{"formula": "ScCo2Al intermetallic", "sg": "Pm-3m", "xc": "DFT-PBEsol", "volume [Å³ per atom]": 13}
{"formula": "α-CaF2", "xc": "DFT-HSE06", "volume [Å³ per atom]": 14, "expt.": "volume = 13.59 Å³/atom (298 K, diffraction)"}
{"formula": "HfNbCoSi2", "sg": "C2/m", "xc": "MACE-MPA-0 (machine-learned potential)", "volume [Å³ per atom]": 15}
{"formula": "CaMg4Ge3", "sg": "P4/mmm", "xc": "DFT-r2SCAN", "volume [Å³ per atom]": 22}
{"formula": "LaPdAuSn2 intermetallic", "sg": "P4/nmm", "xc": "PET-MAD-S 1.6 (machine-learned potential)", "volume [Å³ per atom]": 23}
{"formula": "Ba2Ca4AlPb intermetallic", "sg": "P-1", "xc": "DFT-r2SCAN", "volume [Å³ per atom]": 40}
{"formula": "ScPtCu intermetallic", "sg": "I4mm", "xc": "DFT-r2SCAN", "volume [Å³ per atom]": 16}
{"formula": "CeFe2Ge2", "sg": "I4/mmm", "xc": "PET-OMat-S (machine-learned potential)", "volume [Å³ per atom]": 17}
{"formula": "Ir3Pt2Ni intermetallic", "sg": "P-1", "xc": "DFT-HSE06", "volume [Å³ per atom]": 14}
{"formula": "Ba5P3", "sg": "P63/mcm", "xc": "DFT-PBEsol", "volume [Å³ per atom]": 34}
{"formula": "RuCo4Al5", "sg": "P4/mmm", "xc": "PET-OMat-S (machine-learned potential)", "volume [Å³ per atom]": 12}
{"formula": "Mo3WTe8", "sg": "Pm", "xc": "rVV10", "volume [Å³ per atom]": 27}
{"formula": "ZrTi2Pt9 intermetallic", "sg": "P-3m1", "xc": "DFT-PBEsol", "volume [Å³ per atom]": 15}
{"formula": "ordered IrIn0.5Ga0.5", "sg": "P4/mmm", "xc": "r2SCAN+SOC", "volume [Å³ per atom]": 15}
{"formula": "Ti2Pd3Au4", "sg": "C2/m", "xc": "DFT-HSE06", "volume [Å³ per atom]": 16}
{"formula": "titanium vanadium silicide Ti2VSi3", "sg": "Amm2", "xc": "PET-MAD-S 1.6 (machine-learned potential)", "volume [Å³ per atom]": 14}
{"formula": "Co3Sc6AsP2", "sg": "C2", "xc": "r2SCAN+rVV10", "volume [Å³ per atom]": 17}
{"formula": "Pt4In intermetallic", "sg": "Imma", "xc": "DFT-PBEsol", "volume [Å³ per atom]": 16}
{"formula": "scandium chromium germanide ScCr6Ge6", "sg": "P6/mmm", "xc": "DFT-PBEsol", "volume [Å³ per atom]": 14}
{"formula": "MnRu2Sn", "sg": "Fm-3m", "xc": "DFT-PBEsol", "remark": "not the ground state", "volume [Å³ per atom]": 15}
{"formula": "Ba2GeTe4", "sg": "P21/m", "xc": "PET-OMat-S (machine-learned potential)", "volume [Å³ per atom]": 40}
{"formula": "ScPtCuSn", "sg": "F-43m", "xc": "DFT-r2SCAN", "volume [Å³ per atom]": 17}
{"formula": "PdCoIn4 intermetallic", "sg": "P4/mmm", "xc": "MS-B86bl", "volume [Å³ per atom]": 21}
{"formula": "HfZrPt2", "sg": "P4mm", "xc": "PET-OMat-S (machine-learned potential)", "volume [Å³ per atom]": 19}
{"formula": "BeCu", "sg": "Pm-3m", "xc": "DFT-PBEsol", "volume [Å³ per atom]": 9, "expt.": "volume = 9.82 Å³/atom (diffraction)"}
{"formula": "indium bismuth sulfide InBiS", "sg": "C2/m", "xc": "rVV10", "volume [Å³ per atom]": 31}
{"formula": "gold indium telluride AuInTe4", "sg": "P-1", "xc": "DFT-r2SCAN", "volume [Å³ per atom]": 30}
{"formula": "Ru6Pt intermetallic", "sg": "C2/m", "xc": "DFT-PBEsol", "volume [Å³ per atom]": 14}
{"formula": "Fe3Co4Ge2", "sg": "P-3m1", "xc": "DFT-PBEsol", "volume [Å³ per atom]": 11}
{"formula": "CsRbAgP", "sg": "Ama2", "xc": "BLYP", "volume [Å³ per atom]": 36}
{"formula": "Rh4CuAl5 intermetallic", "sg": "P4/mmm", "xc": "SevenNet-0 (machine-learned potential)", "volume [Å³ per atom]": 13}
{"formula": "LaPtGa3", "sg": "I4mm", "xc": "DFT-PBEsol", "volume [Å³ per atom]": 20}